Simulation summary

Compound	Space group	System	Functional	Remark	Result	measured
nitrogen	#12	under 1 GPa	DD-RSH-CAM	-	calculated band gap 14.55 eV	N2 (Pa-3): optical gap = 8.5 eV (film, 6 K, VUV absorption)
Co$_2$Zr$_3$Hf	#227	-	GGA-PBE	-	formation energy -0.23 eV/atom	-
CuBa$_2$O$_3$	#71	(001)-plane biaxial strain: -1.6%	r²SCAN	-	lattice constant a 3.736 Å; lattice constant b 4.051 Å; lattice constant c 13.24 Å; density 6.403 g/cm³; mean distance to the nearest neighbour 2.200 Å; shortest distance from Cu to its first shell of neighbours 1.937 Å	-
Pt$_3$Fe	#139	(001)-plane biaxial strain: +1.5%	GGA-PBEsol	-	lattice constant a 3.914 Å; lattice constant c 7.561 Å; density 18.38 g/cm³; mean distance to the nearest neighbour 2.721 Å; shortest distance from Pt to its first shell of neighbours 2.721 Å; longest distance from Pt to its first shell of neighbours 2.768 Å	unstrained Pt3Fe (isoferroplatinum, Pm-3m): density = 18.42 g/cm³ (calculated from X-ray cell)
FrCs3H4O4	P1	P1 order with 40% unlike pairs	PBEsol0	doubtful: it includes the strain energy of another functional's geometry	energy relative to the P1 order with 50% unlike pairs -0.187 meV/atom	-
ZnAuSb	P63mc	-	r²SCAN	-	density of states within about 0.2 eV of the Fermi level 0.355 states/eV per atom	-
Mn$_3$ReHf$_2$	#166	-	LDA	-	calculated band gap 0.00 eV	-
Zn$_5$CdSe$_4$Te$_2$	#157	(0001)-plane biaxial strain: +1.6%	GLLB-SC	-	mean electron effective mass 0.11 m_e	-
SnPt$_7$Pd	#44	-	GGA-PBEsol	-	density of states within about 0.2 eV of the Fermi level 1.026 states/eV per atom	-
BaNaBiS3	P2_1/m, #11	lattice fixed to that of BaAgBiS3	HSE06	-	calculated smallest direct gap 2.262 eV	-
PbNb2O6	Pmma	-	M06-SX	-	calculated smallest direct gap 4.190 eV; median energy of the optical transitions 7.284 eV	-
Ba2SrP2O8	R-3m	-	HSE06	-	mean electron effective mass 0.88 m_e	-
BiInSb$_2$S$_3$Te$_3$	#6	-	r2SCAN+D3(BJ)	-	density 6.033 g/cm³; mean distance to the nearest neighbour 2.756 Å; lattice constant a 7.007 Å; lattice constant b 4.085 Å; lattice constant c 10.39 Å; β of the conventional cell 104.5 °	-
Pb$_2$NbS$_5$Se	#156	-	HSE06	doubtful: it includes the strain energy of another functional's geometry	formation energy -0.23 eV/atom	-
Cu2HgZrS2Te2	C2	-	GGA-PBEsol	doubtful: the gap is so narrow that the bands may be inverted	mean electron effective mass 0.33 m_e	-
Co$_6$Hf$_3$B$_3$Si$_2$Ge	#42	(001)-plane biaxial strain: -0.75%	HSE06	-	density of states within about 0.4 eV of the Fermi level 0.264 states/eV per atom; energy relative to the unstrained cell 1.787 meV/atom; mean in-plane stress, positive in tension -3.289 GPa	-
PbZn2SnSe4	Pmmm	on the lattice of PbZn2SnS4	LDA	-	density of states within about 0.2 eV of the Fermi level 0.216 states/eV per atom	-
lakargiite (calcium zirconium oxide)	-	(010)-plane biaxial strain: +2.4%	HSE06	-	lattice constant a 5.901 Å; lattice constant b 7.908 Å; lattice constant c 5.716 Å; density 4.465 g/cm³; mean distance to the nearest neighbour 2.157 Å; shortest distance from Zr to its first shell of neighbours 2.082 Å	CaZrO3 (perovskite, Pnma): a = 4.02 Å (on the paper's own axes); unstrained CaZrO3 (perovskite type, Pnma): density = 4.621 g/cm³ (X-ray cell volume)
calcium titanium oxide	#38	-	AM05	-	mean electron effective mass 0.67 m_e	-
SnGeO$_4$	#65	(100)-plane biaxial strain: -1.2%	evGW0@PBEsol	-	calculated smallest direct gap 3.414 eV	-
Sc2FeAlC	P4/mmm	-	MACE-MPA-0 (machine-learned potential)	-	lowest optical phonon at the zone centre (negative if imaginary) 76.61 cm⁻¹	-
1T-TaS2	P-3m1	-	OFR2	-	density of states within about 0.2 eV of the Fermi level 0.526 states/eV per atom; mean Fermi velocity 5.075 10⁵ m/s	-
Ag$_3$Ir$_2$Sc$_3$	#189	-	LDA	-	volume 17.2 Å³/atom	-
orthorhombic bismuth(III) selenide	-	(001)-plane biaxial strain: -1.5%	evGW0@r2SCAN	-	calculated band gap 1.50 eV	unstrained Bi2Se3 (rhombohedral, R-3m): band gap = 0.3 eV (single crystal)